DFT results

Task: estimate the HSE06 result for monoclinic CoCu$_2$SiS$_4$ (Pc, #7) (remark: not the ground state; without LO-TO splitting).
Answer: highest-frequency Γ mode without LO–TO splitting 523 cm-1

Task: estimate the PBEsol result for orthorhombic AlV$_5$ (Cmmm, #65).
Answer: resistivity ρ at 300 K 54.7 uOhm cm

Q: What does r2SCAN give for trigonal Zn$_2$Au$_2$CaBa (P$\bar{3}$m1, #164)?
A: The lowest Γ-point phonon frequency excluding acoustic modes (imaginary reported as negative) is 55.82 cm-1.

Q: What does PET-OMat-S (machine-learned potential) give for w-BN (P6$_3$mc, #186) ((11$\bar{2}$0) biaxial strain, ε = +1%)?
A: The elastic strain energy is 3.643 meV atom⁻¹ and the mean in-plane stress σ$_∥$ (positive = tensile) is 9.444 GPa.

Task: estimate the r2SCAN result for tetragonal AuLi$_2$NaI$_4$ (I$\bar{4}$2m, #121) (fixed NaLi$_2$AgI$_4$ cell).
Answer: ⟨ε$_∞$⟩ 3.493, n$_∞$ (orientational average) 1.869 and birefringence (n$_e$ − n$_o$) 0.047

Q: What does OFR2 give for rhombohedral Sc$_2$SeTe$_2$ (R$\bar{3}$m, #166) (+0.75% [1$\bar{1}$00]/[11$\bar{2}$0] shear strain)?
A: The calculated energy band gap is 0.35 eV.

Task: estimate the PBEsol result for HfRhPdSn (F-43m) (on the lattice of HfRhNiSn) (remark: without LO-TO splitting).
Answer: highest-frequency Γ mode without LO–TO splitting 182 cm-1

Task: estimate the PET-OMat-S+D3(BJ) (machine-learned potential) result for hexagonal BeO (P6$_3$/m, #176) (under 6 GPa pressure).
Answer: cell volume per atom 7.9 A^3/atom
As measured, BeO (P63mc) at ambient pressure has a volume of 6.90 Å³/atom (diffraction).

Task: estimate the PET-OMat-S+D3(BJ) (machine-learned potential) result for monoclinic AlAcLi$_2$Se$_3$S (Cm, #8).
Answer: formation enthalpy -1.47 eV atom⁻¹

Q: What does HSE06 give for trigonal In$_3$Co$_2$ (P$\bar{3}$m1, #164) (remark: doubtful; without LO-TO splitting)?
A: The highest-frequency Γ mode without LO–TO splitting is 187 cm-1.

Task: estimate the r2SCAN result for rhombohedral AlGa$_2$BP$_4$ (R3m, #160) (fixed Ga$_2$AlBAs$_4$ cell).
Answer: lowest Γ-point phonon frequency excluding acoustic modes (imaginary reported as negative) 73.34 cm-1

Task: estimate the HISS result for monoclinic Ag$_2$SiS$_3$ (Cc, #9) (ε_[010] = -2%, uniaxial).
Answer: calculated energy band gap 3.11 eV

Task: estimate the PBEsol result for rhombohedral GaAl$_3$InCuSe$_8$ (R3m, #160) (remark: doubtful: the gap is so narrow that the bands may be crossed or inverted).
Answer: calculated energy band gap 0.04 eV

Q: What does PET-OMAD-S (machine-learned potential) give for orthorhombic Y$_2$SiGe$_3$ (C222$_1$, #20)?
A: The incompressibility is 78 GPa.

Task: estimate the PBEsol result for cubic Al$_3$Ti (+4.5% [110]/[001] shear strain).
Answer: density of states N(E) averaged over approximately E$_F$ ± 0.2 eV 0.592 states/eV per atom, Fermi velocity averaged over the Fermi surface 5.080 10⁵ m/s, elastic strain energy 8.191 meV atom⁻¹ and shearing stress 3.819 GPa

Q: What does HSE06 give for tetragonal CuMgBaAs$_2$ (I$\bar{4}$m2, #119) (remark: doubtful: it relaxed to a cell whose proportions differ from the given one's by over 8%)?
A: The cell volume per atom is 22.8 A^3/atom.

Q: What does PET-OMat-S (machine-learned potential) give for tetragonal Al$_5$Cu$_4$Ni (P4/mmm, #123) (remark: without LO-TO splitting)?
A: The highest-frequency Γ mode without LO–TO splitting is 335 cm-1.

Task: estimate the rVV10 result for monoclinic Pt$_2$NbTaS$_6$Se$_2$ (Cm, #8).
Answer: density of states N(E) averaged over approximately E$_F$ ± 0.4 eV 0.423 states/eV per atom

Task: estimate the r2SCAN result for monoclinic AuAg$_2$K$_3$Cl$_6$ (C2/m, #12).
Answer: calculated energy band gap 3.85 eV

Q: What does MS-B86bl give for tetragonal KS$_8$ (I$\bar{4}$m2, #119)?
A: The cell volume per atom is 36.2 A^3/atom.

Task: estimate the PBEsol result for hexagonal Mg$_2$Ge (P$\bar{6}$2m, #189).
Answer: formation enthalpy -0.24 eV atom⁻¹
Experimentally, Mg2Ge (cubic, Fm-3m) has a formation enthalpy of -115.2 kJ/mol (298 K).

Q: What does HSE06 give for damiaoite (In$_2$Pt) (ε_[110] = +2.25%, uniaxial)?
A: The calculated energy band gap is 0.00 eV.

Q: What does SevenNet-0 (machine-learned potential) give for BaSnF6 (R-3m, No. 166) (uniaxially strained by -2% along [11-20])?
A: The elastic strain energy is 0.997 meV atom⁻¹ and the applied uniaxial stress (σ > 0 for tension) is -0.993 GPa.

Q: What does LDA give for Rb4SeTe (R-3m) (-1.2% biaxial strain in the (11-20) plane)?
A: The elastic strain energy is 0.941 meV atom⁻¹ and the mean in-plane stress σ$_∥$ (positive = tensile) is -0.294 GPa.

Task: estimate the HSE06 result for monoclinic Pt$_3$AlLa$_4$Ge$_4$ (C2, #5).
Answer: density of states N(E) averaged over approximately E$_F$ ± 0.4 eV 0.496 states/eV per atom and ΔH$_{mix}$ relative to LaAlGe (I41md) and LaPtGe (I41md) 9.817 meV atom⁻¹

Q: What does LDA give for monoclinic Al$_2$GaB$_2$N$_5$ (Cm, #8)?
A: The formation enthalpy is -1.27 eV atom⁻¹.

Task: estimate the PBEsol result for trigonal Zn$_5$HgS$_6$ (P3m1, #156).
Answer: average electron effective mass 0.15 mₑ

Q: What does rVV10 give for Nb2SSe3 (P3m1)?
A: The single-crystal elastic constant C33 is 51.35 GPa, the single-crystal elastic constant C44 is 13.38 GPa and the ν$_{VRH}$ is 0.261.

Q: What does TASK give for hexagonal CdBaOPo (P6$_3$mc, #186)?
A: The hole effective mass m$_h$* harmonically averaged over directions is 0.327 mₑ.

Task: estimate the PBEsol result for BaCaAuAs (F-43m).
Answer: average electron effective mass 0.11 mₑ

Task: estimate the AM05 result for tetragonal VCrBa$_2$SO$_5$ (I4mm, #107) (fixed Ba$_2$CrNbSO$_5$ cell).
Answer: calculated energy band gap 0.15 eV

Q: What does HSE06 give for LaTaO4 (I41/a)?
A: The calculated energy band gap is 6.35 eV.